| formula | symmetry | system | functional | remark | result | expt. |
|---|---|---|---|---|---|---|
| ferroelectric LiTaO3 | R3c | (11-20) surface, 10.3 Å film | PW91 | - | theoretical bandgap 3.33 eV | bulk LiTaO3 (R3c): band gap 4.71 eV (UV absorption edge) |
| Mg3SSeTe | P3m1, No. 156 | (11-20)-oriented surface, film 4.3 angstroms in thickness | PBE | - | theoretical smallest direct gap 3.094 eV | - |
| Si$_{3}$CGe$_{2}$ | P3m1 | neutral Vac$_{C}$, vs. pure elements, 24 atoms/cell | SevenNet-l3i5 (machine-learned potential) | - | energy of formation -0.79 eV | - |
| rock-salt ZrC | Fm-3m | (001) surface, 14.0 Å film | PBEsol | - | E$_{vac}$ − E$_{F}$ 4.12 eV | ZrC (Fm-3m): work function 3.8 eV |
| NiTeSe | P3m1 | neutral H$_{i}$, vs. pure elements, 27 atoms/cell | rev-vdW-DF2 | - | energy of formation 0.83 eV | - |
| CeNi$_{2}$GaAs | I4mm | (100) face, 4.1 Å slab | MACE-MPA-0 (machine-learned potential) | - | surface formation energy 1.10 J m⁻² | - |
| ZrCl4 | P2/c | - | PBE+D3(BJ) | - | volume per atom 27.2 A^3/atom | volume 27.82 Å³/atom (diffraction) |
| Li6AgZn | R-3m | - | PET-OMat-S (machine-learned potential) | - | Voigt–Reuss–Hill shear modulus 7.03 GPa; Hill Young's modulus E$_{H}$ 19.21 GPa; C11 42.19 GPa; C12 17.79 GPa; C13 11.64 GPa; C33 48.31 GPa | - |
| MgZn$_{2}$O$_{3}$ | Imm2 | (010) face, 19.6 Å slab | PBE | - | electron affinity χ 4.64 eV | - |
| TiSe (titanium monoselenide) | Pnma | (001) face, 9.3 Å slab | r2SCAN | doubtful: it includes the strain energy of another functional's geometry | surface formation energy 1.29 J m⁻² | - |
| Cd$_{2}$InGa$_{3}$O$_{8}$ | R$\bar{3}$m | - | HSE06@PBE | - | theoretical bandgap 2.69 eV | - |
| MgCd4STe4 | Cm | - | MACE-MPA-0 (machine-learned potential) | without LO-TO splitting | highest Γ-point phonon frequency 247 cm-1 | - |
| In$_{2}$Ga$_{2}$PAs$_{3}$ | R3m | neutral Vac$_{In}$ (next to 3 As and 1 P), vs. pure elements, 32 atoms/cell | PBE | - | energy of formation 2.78 eV | - |
| MgSiN$_{2}$ (magnesium silicon nitride) | R3m | (11$\bar{2}$0) face, 4.6 Å slab | PBE | - | mean nearest-neighbor separation 1.768 angstrom; height difference between the highest and lowest nuclei in the film 3.545 angstrom; minimum distance between any two atoms 1.635 angstrom | - |
| TaNbC2 | - | (10-10) film, about 8 Å thick | r2SCAN | - | DOS within ~0.2 eV of E$_{F}$ 0.329 states/eV per atom | - |
| SnSi$_{5}$Ge$_{6}$ | P31m | P$_{Ge}$ (site 3 of 3), 1 out of 18 | vdW-DF-cx | - | theoretical electronic gap between occupied and empty levels 0.000 eV | - |
| CaBi2 | Cmcm | (001) surface, 6.8 Å film | PBEsol | doubtful | DOS within ~0.2 eV of E$_{F}$ 0.936 states/eV per atom | - |
| L10 PdPt | P4/mmm | (101) face, 9.0 Å slab | r2SCAN+D3(BJ)-ATM | doubtful | DOS within ~0.2 eV of E$_{F}$ 1.793 states/eV per atom | - |
| TaCo$_{2}$Al | P4/mmm | (110) face, 9.8 Å slab | r2SCAN | doubtful: it includes the strain energy of another functional's geometry | surface formation energy 2.61 J m⁻² | - |
| Hf$_{4}$CN | Cmmm | (100) face, 11.3 Å slab | PBEsol | - | mean nearest-neighbor separation 2.214 angstrom; height difference between the highest and lowest nuclei in the film 10.24 angstrom; minimum distance between any two atoms 2.161 angstrom | - |
| SiGe3N4O2 | P1 | - | PBEsol | - | polycrystalline transverse sound velocity 4.037 km/s; elastic-constant Debye temperature T$_{D}$ 559.3 K | - |
| LaSi$_{2}$TaO$_{8}$ | I$\bar{4}$m2 | (100) face, 10.3 Å slab | PBEsol | - | theoretical smallest direct gap 3.095 eV | - |
| Ta2AsP | Imm2 | (010) surface, 6.8 Å film | PBE | - | mean nearest-neighbor separation 2.527 angstrom; height difference between the highest and lowest nuclei in the film 5.673 angstrom; minimum distance between any two atoms 2.486 angstrom | - |
| SnGe | R-3m | Ga substituting for Sn, 1 in 14 | PBE | - | substitutional energy -0.19 eV | - |